First-principles data

We ran r²SCAN on tetragonal Sc2ZnGe2 (P4/mbm, tetragonal) and found that its volume is 18 Å³ per atom.
We ran r²SCAN+rVV10 on orthorhombic AgBiSe3 (Cmcm, orthorhombic) and found that its volume is 25 Å³ per atom.
We ran r²SCAN on orthorhombic RhPd2 (Immm, orthorhombic) and found that its volume is 15 Å³ per atom.
When Y2Au5Zn5 (Pmmm) is calculated with r²SCAN, the volume is 18 Å³ per atom.
When orthorhombic Ho3Rh3Ga8 (Immm, orthorhombic) is calculated with r²SCAN, the volume is 18 Å³ per atom.
When orthorhombic Ti2PdZn3 (Fmmm, orthorhombic) is calculated with r²SCAN, the volume is 15 Å³ per atom.
When monoclinic Y5Pd2 (C2/c, monoclinic) is calculated with r²SCAN, the volume is 28 Å³ per atom.
When RbLiCuBr4 (P-1) is calculated with r²SCAN+rVV10, the volume is 29 Å³ per atom.
When monoclinic Cs2SrV2O7 (C2/c, monoclinic) is calculated with r²SCAN, the volume is 19 Å³ per atom.
We ran r²SCAN on orthorhombic BaAg2Zn5 (Immm, orthorhombic) and found that its volume is 20 Å³ per atom.
When orthorhombic V2NiPd6 (Fmmm, orthorhombic) is calculated with r²SCAN, the volume is 14 Å³ per atom.
We ran r²SCAN+rVV10 on orthorhombic Ba2BiSbS5 (Cmc2_1, orthorhombic) and found that its volume is 28 Å³ per atom.
When rhombohedral ScHf3Zr4N8 (R-3m, rhombohedral) is calculated with r²SCAN, the volume is 12 Å³ per atom.
When rhombohedral Ta3Nb4Co6 (R-3m, rhombohedral) is calculated with r²SCAN, the volume is 14 Å³ per atom.
We ran r²SCAN+rVV10 on hexagonal C3H3Br2Cu2N3 (P6_3mc, hexagonal) and found that its volume is 14 Å³ per atom. When it is measured, the volume is 14.46 Å³/atom (150 K, diffraction).
We ran r²SCAN+U+rVV10 on trigonal Rb3Ag2NiCl9 (P-3m1, trigonal) and found that its volume is 25 Å³ per atom.
We ran r²SCAN on CaY4Mg5 (P4/mmm) and found that its volume is 28 Å³ per atom.
We ran r²SCAN+U on monoclinic MgVSiO5 (Cc, monoclinic) and found that its volume is 10 Å³ per atom.
When rhombohedral K3Sm3HfS8 (R-3m, rhombohedral) is calculated with r²SCAN+rVV10, the volume is 27 Å³ per atom.
When rhombohedral K3Pr3ZrS8 (R-3m, rhombohedral) is calculated with r²SCAN+rVV10, the volume is 29 Å³ per atom.
When trigonal BaAg2MnV2O8 (P-3, trigonal) is calculated with r²SCAN+U, the volume is 14 Å³ per atom. When BaAg2MnV2O8 (P-3) is measured, the volume is 13.95 Å³/atom (diffraction).
We ran r²SCAN on SrPdIn3 (I4mm) and found that its volume is 26 Å³ per atom.
When monoclinic FrNp2O7 (P2/m, monoclinic) is calculated with r²SCAN, the volume is 19 Å³ per atom.
When monoclinic AgGa2O2(AsO4) (C2/c, monoclinic) is calculated with r²SCAN, the volume is 13 Å³ per atom.